Simulation summary

compound; space group; method; result; experiment
Y5RuCu4; P4/mmm, #123; r²SCAN; "a-axis resistivity at 300 K 25 micro-ohm cm; c-axis resistivity at 300 K 29 micro-ohm cm"; -
Nb4CuSi; P4/mcc, #124; r²SCAN; "a-axis resistivity at 300 K 100 micro-ohm cm; c-axis resistivity at 300 K 46 micro-ohm cm"; -
Zr5AlSn3; P63/mcm, #193; PBEsol + SOC; "a-axis resistivity at 300 K 150 micro-ohm cm; c-axis resistivity at 300 K 33 micro-ohm cm"; -
CaIr2Ge2; I4/mmm, #139; PBEsol + SOC; "a-axis resistivity at 300 K 22 micro-ohm cm; c-axis resistivity at 300 K 12 micro-ohm cm"; -
ScNiSi3; Cmmm, #65; r²SCAN; "a-axis resistivity at 300 K 16 micro-ohm cm; resistivity ρb at T = 300 K 69 micro-ohm cm; c-axis resistivity at 300 K 20 micro-ohm cm"; -
1T-TiTe2; P-3m1; r²SCAN; "a-axis resistivity at 300 K 63 micro-ohm cm; c-axis resistivity at 300 K 480 micro-ohm cm"; resistivity 439 μΩ cm (single crystal, 295 K)
LaMg2AuSn; I4mm, #107; r²SCAN; "a-axis resistivity at 300 K 24 micro-ohm cm; c-axis resistivity at 300 K 59 micro-ohm cm"; -
Mg2Ru5B4; Pbam, #55; GGA-PBEsol; "a-axis resistivity at 300 K 57 micro-ohm cm; resistivity ρb at T = 300 K 38 micro-ohm cm; c-axis resistivity at 300 K 17 micro-ohm cm"; -
SrMg2Au; Cmcm; r²SCAN; "a-axis resistivity at 300 K 14 micro-ohm cm; resistivity ρb at T = 300 K 24 micro-ohm cm; c-axis resistivity at 300 K 18 micro-ohm cm"; -
ordered Zr3In0.25Al0.75; P4/mmm, #123; r²SCAN; "a-axis resistivity at 300 K 43 micro-ohm cm; c-axis resistivity at 300 K 48 micro-ohm cm"; -
BaPdSi3; I4mm, #107; r²SCAN; "a-axis resistivity at 300 K 21 micro-ohm cm; c-axis resistivity at 300 K 49 micro-ohm cm"; -
HoCuSb2; P4/nmm, #129; r²SCAN; "a-axis resistivity at 300 K 14 micro-ohm cm; c-axis resistivity at 300 K 95 micro-ohm cm"; -